According to DFT-PBEsol, SnAl2PbO6 (R3) (remark: doubtful: it includes the strain energy of another functional's geometry) has a ΔEf of -2.18 eV per atom.

At the DFT-PBE level, TaBiBa2O6 (I4/m) shows a ΔEf of -2.54 eV per atom.

At the MACE-MPA-0 (machine-learned potential) level, Fe6ZnGe (P2/m) shows a ΔEf of 0.07 eV per atom.

At the DFT-PBEsol level, lutetium scandate (P2/m) shows a ΔEf of -3.73 eV per atom.

At the PET-OMat-S (machine-learned potential) level, Cu2NiSn (F-43m) shows a ΔEf of -0.04 eV per atom. Experiment gives Cu2NiSn (alloy, Fm-3m) a formation enthalpy of -56.39 kJ/mol (298 K, tin solution drop calorimetry).

According to MACE-MPA-0 (machine-learned potential), Ga3B3N4Sb2 (P3m1) (remark: doubtful: it includes the strain energy of another functional's geometry) has a ΔEf of 0.40 eV per atom.

At the DFT-PBEsol level, Ti3SrBa2O9 (P4/mmm) shows a ΔEf of -3.27 eV per atom.

At the DFT (LDA) level, V2SrBaO6 (P-6m2) (remark: doubtful: it includes the strain energy of another functional's geometry) shows a ΔEf of -3.11 eV per atom.

At the DFT-PBE level, NbTa3O10 (Pmm2) shows a ΔEf of -2.74 eV per atom.

At the DFT-PBE level, MoPAs (Cm) (remark: doubtful: it includes the strain energy of another functional's geometry) shows a ΔEf of -0.36 eV per atom.

According to DFT-r2SCAN, SnSi5 (P31m) has a ΔEf of 0.10 eV per atom.

At the MACE-MPA-0 (machine-learned potential) level, Ga2CO (R-3m) shows a ΔEf of -0.18 eV per atom.

At the DFT-PBE level, Ti3Zr2N5 (Immm) shows a ΔEf of -1.77 eV per atom.

According to PET-OMat-S (machine-learned potential), rock-salt PbTe (Fm-3m) has a ΔEf of -0.41 eV per atom. Experimentally, it has a formation enthalpy of -70.7 kJ/mol, or -0.366 eV/atom (298 K).

According to MACE-MPA-0 (machine-learned potential), ScCaSrGeO6 (F-43m) has a ΔEf of -2.69 eV per atom.

At the TPSS level, Pd4GeSi3 (R3) (remark: doubtful: it includes the strain energy of another functional's geometry) shows a ΔEf of -0.39 eV per atom.